At the DFT-r2SCAN level, tetragonal WS3 (tungsten trisulfide) in P-42_1m (remark: doubtful: it includes the strain energy of another functional's geometry) shows a ΔH_f of -0.31 eV atom⁻¹.

At the DFT-r2SCAN level, monoclinic Bi4AsO4I in C2/m (+0.75% strain applied along the [001] axis) shows an energy relative to the unstrained structure of 0.280 meV atom⁻¹ and a stress along the uniaxial loading direction (positive for tension) of 0.582 GPa.

According to PBE+D3(BJ), Cu2ClI in P4mm has a c13 of 18.42 GPa, a c33 of 24.07 GPa, a c44 of 12.88 GPa and a Poisson's ratio (Voigt–Reuss–Hill average) of 0.318.

According to DFT-PBE, NaLiVO2 in Pm has a ΔH_f of -1.71 eV atom⁻¹.

According to DFT-PBEsol, tetragonal WSbO4 in I4_1/a has a density of states within about 0.4 eV of the Fermi energy of 0.443 states/eV per atom.

According to DFT-r2SCAN, cubic gallium antimonide has a volume of 28.9 Å³ per atom.

According to MACE-MPA-0 (machine-learned potential), hexagonal W2CrTi3N6 in P-6 has a bulk modulus of 260 GPa.

At the PET-OMat-S (machine-learned potential) level, orthorhombic TiMgGeO5 in Amm2 shows a volume of 11.4 Å³ per atom.

According to DFT (LDA), tetragonal ordered Hf0.5Ti0.5N in P4/mmm has a θ_D from the mean sound velocity of 654.8 K.

According to PET-OMat-S (machine-learned potential), rhombohedral Fe2BiTiO6 in R3 has a volume of 12.2 Å³ per atom.

At the DFT-PBEsol level, cubic SrF2 in Fm-3m (+0.8% biaxial strain in the (110) plane) shows a volume of 16.1 Å³ per atom. In the lab, unstrained SrF2 (Fm-3m) shows a volume of 15.54 Å³/atom (diffraction).

According to PET-OMat-S (machine-learned potential), monoclinic LaAu3GeAl in P2/m has a volume of 20.6 Å³ per atom.

According to DFT-r2SCAN, monoclinic ordered Sn0.375Ge0.625 in Pm (at p = 0.5 GPa) has an a of 6.001 angstrom, a b of 4.243 angstrom, a c of 17.00 angstrom, a D_calc of 5.520 g/cm3, a mean distance to the closest neighbouring atom of 2.540 angstrom and a shortest bond length from Sn to its first coordination sphere of 2.601 angstrom.

At the DFT (LDA) level, hexagonal Sn2AgAuLi2 in P-6m2 ((0001) in-plane biaxial strain of -2%) shows a density of states within about 0.2 eV of the Fermi energy of 0.258 states/eV per atom, an energy relative to the unstrained structure of 11.00 meV atom⁻¹ and an average in-plane normal stress (+ tensile, − compressive) of -4.956 GPa.

At the PET-OMAD-S (machine-learned potential) level, orthorhombic Nb3Ti2CN4 in Immm (remark: without LO-TO splitting) shows a highest Γ-point phonon frequency of 669 cm^-1.

At the DFT (LDA) level, InGa3Al2N6 in Cm (-1.5% biaxial strain in the (001) plane) shows an a of 11.59 angstrom, a b of 3.136 angstrom, a c of 7.667 angstrom, a D_calc of 5.702 g/cm3, a mean distance to the closest neighbouring atom of 1.903 angstrom and a shortest bond length from In to its first coordination sphere of 2.073 angstrom.

At the SevenNet-0 (machine-learned potential) level, hexagonal AlAuS2 in P6_3/mmc (remark: without LO-TO splitting) shows a highest Γ-point phonon frequency of 377 cm^-1.

At the PW91+U level, Li4ZrTiSi2O10 in P4mm (-2.4% biaxial strain in the (001) plane) shows a direction-averaged hole mass m_h (harmonic mean) of 1.623 mₑ.

According to DFT-PBE, Zr2NTe in Pmm2 (-3% biaxial strain in the (100) plane) has a density of states within about 0.2 eV of the Fermi energy of 0.557 states/eV per atom, an energy relative to the unstrained structure of 30.62 meV atom⁻¹ and an average in-plane normal stress (+ tensile, − compressive) of -9.216 GPa.

According to DFT-PBEsol, NaAsS2 in R-3m (at 4.5 GPa) has a volume of 18.4 Å³ per atom. When NaAsS2 (P21/c) at ambient pressure is measured, the volume is 23.00 Å³/atom (diffraction).

According to DFT-PBEsol, monoclinic GaSc2N3 in Cm (cell parameters taken from In2GaN3) has a direction-averaged hole mass m_h (harmonic mean) of 1.558 mₑ.

At the DFT-PBEsol level, tetragonal Nb2Ta3Hf2C7 in I4mm ((001) in-plane biaxial strain of +2%) shows a calculated band gap of 0.00 eV.

According to DFT-r2SCAN, MoNbN2 in P3m1 (at 10 GPa) has a density of states within about 0.4 eV of the Fermi energy of 0.541 states/eV per atom.

At the PET-OMAD-S (machine-learned potential) level, tetragonal K2Si2O5 (potassium disilicate) in I4_1/a ((110) in-plane biaxial strain of +1%) shows a volume of 16.6 Å³ per atom. Measurements on unstrained K2Si2O5 (Cc) find a volume of 15.15 Å³/atom (150 K, diffraction).